First-principles data

Within GGA-PBEsol, IrNi2Cu in Pmmm is found to have a lattice constant a of 2.578 Å, a lattice constant b of 3.557 Å, a lattice constant c of 5.086 Å, a density of 13.29 g/cm³, a mean distance to the nearest neighbour of 2.538 Å and a shortest distance between two atoms of 2.537 Å. Within GGA-PBE, TiNiSi2 in Pmn2_1 is found to have a lattice constant a of 3.808 Å, a lattice constant b of 5.523 Å, a lattice constant c of 4.986 Å, a density of 5.154 g/cm³, a mean distance to the nearest neighbour of 2.423 Å and a shortest distance between two atoms of 2.368 Å. Within GGA-PBEsol, CdMgZn2S4 in P3m1 is found to have a lattice constant a of 3.915 Å and a lattice constant c of 12.89 Å. Within GGA-PBE, ScIn2GaO6 in R3 is found to have a lattice constant a of 5.386 Å and a lattice constant c of 14.43 Å. V substituting for Hf in HfGeO4 in C2/c (1 in 4) was studied in GGA-PBE, where its lattice constant a equals 6.884 Å, its lattice constant b equals 10.46 Å, its lattice constant c equals 4.866 Å, its mean distance from the doped site to its 8 nearest neighbours equals 2.129 Å and its change in volume per atom equals -2.847 %. Within GGA-PBEsol, an In atom occupying a Zn lattice site in ilmenite-type zinc metastannate (with 25% indium) is found to have a lattice constant a of 5.394 Å, a lattice constant c of 14.26 Å, a mean distance from the doped site to its 6 nearest neighbours of 2.216 Å and a change in volume per atom of 4.558 %. wurtzite MgSe in P63mc was studied in r²SCAN, where its lattice constant a equals 4.216 Å, its lattice constant c equals 6.805 Å, its density equals 3.274 g/cm³, its mean distance to the nearest neighbour equals 2.570 Å and its shortest distance between two atoms equals 2.570 Å. Experimentally, it has a = 4.145, c = 6.723 Å (hexagonal). Experimentally, MgSe (rock salt, Fm-3m) has a density of 4.21 g/cm³. Within r2SCAN+D3(BJ), β-zirconium nitride chloride is found to have a lattice constant a of 3.604 Å, a lattice constant c of 27.56 Å, a density of 4.521 g/cm³, a mean distance to the nearest neighbour of 2.336 Å and a mean spacing of the layers of 9.186 Å. In experiments on it, a = 3.605, c = 27.672 Å (single crystal, single-crystal X-ray diffraction). InScO3 in P6_3/mmc was studied in GGA-PBEsol, where its lattice constant a equals 3.431 Å and its lattice constant c equals 12.54 Å. Within GGA-PBE, a Se atom occupying a P lattice site in BaPtP in P2_13 (1 of 8 replaced) is found to have a lattice constant a of 6.637 Å, a mean distance from the doped site to its 3 nearest neighbours of 2.665 Å and a change in volume per atom of 1.889 %. NbMoSe4 in P-6m2 was studied in rev-vdW-DF2, where its lattice constant a equals 3.376 Å and its lattice constant c equals 12.90 Å. Within LDA, Ga3AsSb2 in I-4m2 is found to have a lattice constant a of 4.181 Å, a lattice constant c of 17.72 Å, a density of 5.657 g/cm³, a mean distance to the nearest neighbour of 2.542 Å and a mean distance from Ga to its 4 nearest neighbours of 2.561 Å. Within GGA-PBEsol, a Mg atom occupying an Al lattice site in GaAlInP3 in P3m1 (1 of 4 replaced) is found to have a lattice constant a of 3.960 Å, a lattice constant c of 9.787 Å, a mean distance from the doped site to its 4 nearest neighbours of 2.488 Å and a change in volume per atom of 1.043 %. tungsten diphosphide in Cmc2_1 was studied in GGA-PBEsol, where its lattice constant a equals 3.151 Å, its lattice constant b equals 11.14 Å, its lattice constant c equals 4.956 Å, its density equals 9.386 g/cm³, its mean distance to the nearest neighbour equals 2.265 Å and its shortest distance between two atoms equals 2.160 Å. Experimentally, it has a = 3.165, c = 4.973 Å (beta, orthorhombic, Cmc21 setting, on the paper's own axes) and a density of 9.17 g/cm³ (MoP2 type). AlGa2As3 in Cm was studied in r²SCAN, where its lattice constant a equals 6.922 Å, its lattice constant b equals 11.99 Å and its lattice constant c equals 6.590 Å. Within r²SCAN, a Sn atom occupying an Al lattice site (site 2 of 4) in ordered AlAs0.875Sb0.125 in C2 (1 of 16 replaced) is found to have a lattice constant a of 12.89 Å, a lattice constant b of 5.768 Å, a lattice constant c of 11.54 Å, a mean distance from the doped site to its 4 nearest neighbours of 2.705 Å and a change in volume per atom of 1.614 %. Within GGA-PBE, a Zn atom occupying a Si lattice site (site 1 of 3) in ordered PtGe0.25Si0.75 in Pm (with 8.33% zinc) is found to have a lattice constant a of 5.713 Å, a lattice constant b of 3.628 Å, a lattice constant c of 6.076 Å, a mean distance from the doped site to its 8 nearest neighbours of 2.717 Å and a change in volume per atom of -0.097 %. Within GGA-PBEsol, CoPtCu in P3m1 is found to have a lattice constant a of 2.635 Å, a lattice constant c of 6.270 Å, a density of 13.99 g/cm³, a mean distance to the nearest neighbour of 2.523 Å and a shortest distance between two atoms of 2.483 Å. Within GGA-PBEsol, an Y atom occupying a Zr lattice site in anatase-type zirconia (1 of 10 replaced) is found to have a lattice constant a of 4.030 Å, a lattice constant c of 10.70 Å, a mean distance from the doped site to its 6 nearest neighbours of 2.223 Å and a change in volume per atom of 2.039 %. S in P3121 was studied in PBE+D3(BJ) (remark: doubtful), where its lattice constant a equals 4.328 Å. Within PBE+D3(BJ), Sb substituting for Se (site 2 of 2) in In4TeSe2S in P3m1 (1 in 8) is found to have a lattice constant a of 4.117 Å, a lattice constant c of 16.69 Å, a mean distance from the doped site to its 3 nearest neighbours of 2.770 Å and a change in volume per atom of 1.052 %. MgZnO2 in R3m was studied in LDA, where its lattice constant a equals 3.195 Å, its lattice constant c equals 31.15 Å, its density equals 4.401 g/cm³, its mean distance to the nearest neighbour equals 1.950 Å and its shortest distance between two atoms equals 1.945 Å. Within GGA-PBEsol, a film with its surfaces parallel to the (11-20) planes of ordered Cd0.5Hg0.5Te (≈9-Å-thick layer, film plane {110} in the underlying cubic frame) is found to have a lattice constant a of 7.958 Å, a lattice constant b of 7.973 Å, a mean distance to the nearest neighbour of 2.770 Å and a height between the outermost atoms of 7.472 Å. Within GGA-PBEsol, a Cd atom occupying an Al lattice site (site 1 of 2) in ordered Ga0.6Al0.4N in Cm (1 of 6 replaced) is found to have a lattice constant a of 10.53 Å, a lattice constant b of 3.178 Å, a lattice constant c of 7.775 Å, a mean distance from the doped site to its 4 nearest neighbours of 2.172 Å and a change in volume per atom of 2.905 %. Within GGA-PBEsol, Ge substituting for Sb in In3P2Sb in P3m1 (under +2% of biaxial strain in the (0001) plane ({111} on the underlying cubic axes), 1 in 4) is found to have a lattice constant a of 4.378 Å, a lattice constant c of 10.45 Å, a mean distance from the doped site to its 4 nearest neighbours of 2.625 Å and a change in volume per atom of -0.327 %. cubic BaSnO3 in Pm-3m was studied in GGA-PBEsol, where its lattice constant a equals 4.123 Å, its density equals 7.202 g/cm³, its mean distance to the nearest neighbour equals 2.232 Å and its mean distance from Ba to its 12 nearest neighbours equals 2.916 Å. Measurements on it find a = 4.117 Å (cubic) and a density of 7.24 g/cm³. zinc-blende Si0.5Ge0.5 was studied in GGA-PBE, where its lattice constant a equals 5.612 Å, its density equals 3.785 g/cm³, its mean distance to the nearest neighbour equals 2.430 Å and its shortest distance between two atoms other than H equals 2.430 Å. An Au atom occupying a Cu lattice site in L11 NiCu (with 6.25% gold) was studied in GGA-PBEsol, where its lattice constant a equals 2.488 Å, its lattice constant c equals 12.29 Å, its mean distance from the doped site to its 12 nearest neighbours equals 2.550 Å and its change in volume per atom equals 1.851 %. ordered In0.5Ga0.5As in Pmn2_1 was studied in GGA-PBEsol, where its lattice constant a equals 4.148 Å, its lattice constant b equals 8.339 Å, its lattice constant c equals 5.865 Å, its density equals 5.474 g/cm³, its mean distance to the nearest neighbour equals 2.493 Å and its shortest distance between two atoms equals 2.450 Å. Within r²SCAN, beta-NaFeO2-type lithium indium diselenide is found to have a lattice constant a of 7.260 Å, a lattice constant b of 8.473 Å, a lattice constant c of 6.858 Å, a density of 4.404 g/cm³, a mean distance to the nearest neighbour of 2.562 Å and a shortest distance between two atoms of 2.550 Å. Measurements on it find a = 7.204, b = 8.428, c = 6.805 Å (powder XRD, on the paper's own axes) and a density of 4.47 g/cm³ (orthorhombic). Within GGA-PBE, N substituting for O (site 2 of 2) in Na2AgCuO4 in P-1 (1 in 12) is found to have a lattice constant a of 3.634 Å, a lattice constant b of 5.493 Å, a lattice constant c of 5.599 Å, a mean distance from the doped site to its 2 nearest neighbours of 1.915 Å and a change in volume per atom of 0.548 %. An As atom occupying a S lattice site in 2H-molybdenum disulfide in P6_3/mmc (1 of 16 replaced) was studied in PBE+D3(BJ), where its lattice constant a equals 3.164 Å, its lattice constant c equals 11.90 Å, its mean distance from the doped site to its 3 nearest neighbours equals 2.526 Å and its change in volume per atom equals -0.405 %.